Q: What does PBEsol give for Pb4HgSeTe4 (space group I4mm)?
A: The volume is 31 Å³/atom.

Q: What does PBEsol give for orthorhombic Ag-Sn compound Ag7Sn (space group #69)?
A: The energy of formation is 0.0 eV/atom.

Task: estimate the MACE-MPA-0 (machine-learned potential) result for Mg4Ge3Se5Te2 (space group R3m) (-3% biaxial strain in the (0001) plane).
Answer: energy relative to the unstrained cell 13.18 meV/atom and mean in-plane stress, positive in tension -3.074 GPa

Task: estimate the r²SCAN+rVV10 result for orthorhombic Hf-Pd compound Hf5Pd (space group #65).
Answer: density of states within about 0.2 eV of the Fermi level 1.091 states/eV per atom

Q: What does r2SCAN give for hexagonal aluminum boride AlB2 (space group #191) (+1% uniaxial strain along [11-20])?
A: The density of states within about 0.2 eV of the Fermi level is 0.116 states/eV per atom, the energy relative to the unstrained cell is 1.559 meV/atom and the uniaxial stress, positive in tension is 5.725 GPa.

Task: estimate the rVV10 result for tetragonal Ir-Co-Pt compound Ir2CoPt (space group #99) (spins 90° spiral).
Answer: net moment 0.0 μB/atom

Task: estimate the MS-PBEl result for rhombohedral vanadium chromium antimonide V3Cr3Sb2 (space group #155) (at 5 GPa).
Answer: volume 14 Å³/atom

Q: What does r2SCAN give for tetragonal Ni-Al compound Ni2Al3 (space group #139)?
A: The density of states within about 0.2 eV of the Fermi level is 0.248 states/eV per atom.

Q: What does MS-PBEl give for hexagonal Ti-Au-Al compound TiAuAl (space group #194) (+0.75% biaxial strain in the (10-10) plane)?
A: The density of states within about 0.2 eV of the Fermi level is 0.866 states/eV per atom, the energy relative to the unstrained cell is 1.289 meV/atom and the mean in-plane stress, positive in tension is 1.767 GPa.

Q: What does HSE06 give for NaMg2InSe4 (space group Ama2) (remark: doubtful: it includes the strain energy of another functional's geometry)?
A: The energy relative to the I-42m order is 24.34 meV/atom.

Task: estimate the PBEsol result for Fe6Pt3PdNi2 (space group P4/mmm).
Answer: energy of formation -0.1 eV/atom

Q: What does HSE06 give for rhombohedral cadmium zinc selenide CdZn6Se7 (space group #160)?
A: The mean electron mass is 0.13 m_e.

Task: estimate the MACE-MPA-0 (machine-learned potential) result for hexagonal Ru-Al compound RuAl3 (space group #194) (+2% biaxial strain in the (11-20) plane).
Answer: volume 16 Å³/atom

Q: What does PBEsol give for tetragonal Fe-Rh-Al compound FeRh3Al2 (space group #123) (-1.6% biaxial strain in the (001) plane)?
A: The lattice constant a is 2.907 Å, the lattice constant c is 9.143 Å, the density is 8.993 g/cm³, the mean distance to the nearest neighbour is 2.545 Å, the shortest distance from Al to its first shell of neighbours is 2.530 Å and the longest distance from Al to its first shell of neighbours is 2.564 Å.

Task: estimate the SevenNet-0 (machine-learned potential) result for tetragonal Ni-Cu-Sn compound Ni5Cu2Sn (space group #139).
Answer: bulk modulus 176 GPa

Task: estimate the HSE06 result for monoclinic Sn4SeS3 (space group #6).
Answer: theoretical band gap 0.7 eV
As measured, SnS0.75Se0.25 (alloy, orthorhombic, Pnma) has a smallest direct gap of 1.2 eV (film, UV-Vis transmission).

Task: estimate the PBEsol result for orthorhombic barium strontium copper phosphide BaSrCuP2 (space group #36) (+1% biaxial strain in the (001) plane).
Answer: density of states within about 0.2 eV of the Fermi level 0.619 states/eV per atom, energy relative to the unstrained cell 1.219 meV/atom and mean in-plane stress, positive in tension 0.793 GPa

Q: What does r2SCAN give for tetragonal zinc aluminum oxide ZnAl2O4 (space group #141) (on the lattice of ZnV2O4)?
A: The onset of strong absorption (10 per μm) is 5.148 eV, the reflectance at 589 nm is 8.335 %, the refractive index at 589 nm is 1.812, the extinction coefficient at 589 nm is 0.000, the refractive index at 193 nm is 1.997 and the extinction coefficient at 193 nm is 0.260.
Measurements on unstrained ZnAl2O4 (spinel, Fd-3m) find a refractive index of 1.805 (at 589 nm).

Task: estimate the PBEsol result for rhombohedral MgMn4S3Se2 (space group #160) (on the lattice of MgCd4S3Se2).
Answer: elastic constant C44 15.54 GPa, largest spin moment on one atom 4.476 μB, Poisson's ratio (Hill average) 0.292, longitudinal speed of sound in a polycrystal 4.324 km/s, transverse speed of sound in a polycrystal 2.343 km/s and elastic Debye temperature 264.2 K

Q: What does PBEsol give for hexagonal GeSe (space group #194) (at 0.5 GPa)?
A: The volume is 22 Å³/atom.
In experiments on GeSe (Pnma) at ambient pressure, the volume is 22.91 Å³/atom (diffraction).

Task: estimate the r2SCAN result for tetragonal magnesium yttrium nickel germanide MgY2Ni4Ge3 (space group #115).
Answer: density of states within about 0.2 eV of the Fermi level 0.595 states/eV per atom

Task: estimate the LDA result for monoclinic iridium platinum palladium silicide IrPt2PdSi4 (space group #6) (-1.6% uniaxial strain along [001]).
Answer: density of states within about 0.2 eV of the Fermi level 0.235 states/eV per atom

Task: estimate the PBEsol result for rhombohedral Rh-Al-Ga compound Rh8Al5Ga3 (space group #146).
Answer: energy of formation -0.8 eV/atom

Q: What does r2SCAN give for cubic Cs2SiF6 (space group #225) (on the lattice of Cs2GeF6)?
A: The lowest optical phonon at the zone centre (negative if imaginary) is 60.70 cm⁻¹, the mean electronic relative permittivity is 1.935, the long-wavelength refractive index (mean over directions) is 1.391 and the birefringence (extraordinary less ordinary index) is 0.000.
In experiments on unstrained Cs2SiF6 (Fm-3m), the refractive index is 1.38 (at 589.3 nm).